Formula	Symmetry	System	lab value	Functional	V/N [A^3/atom]
hexagonal La2O3	-	(0001) biaxial strain, ε = +3%	unstrained La2O3 (Ia-3): volume 18.62 Å³/atom (diffraction)	PET-OMat-S (machine-learned potential)	17
tetragonal ordered PbS0.2Te0.8	I4/mmm, tetragonal	(001) biaxial strain, ε = -1%	-	GFN1-xTB (tight binding)	28
trigonal PbSi3C4	P3m1, trigonal	-	-	PET-OMat-S+D3(BJ) (machine-learned potential)	12
GaVCSi	P3m1	-	-	PBE	15
hexagonal TiNi	P-6m2, hexagonal	at p = 7.5 GPa	TiNi (P21/m) at ambient pressure: volume 13.70 Å³/atom (diffraction)	PET-MAD-S 1.6 (machine-learned potential)	13
trigonal VBGe2	P3m1, trigonal	-	-	SCAN	15
orthorhombic AlB3N4	Imm2, orthorhombic	at p = 3 GPa	-	revPBE+D3	9
cubic ordered BeSe0.75S0.25	P-43m, cubic	(111) biaxial strain, ε = -3%	-	PBE	16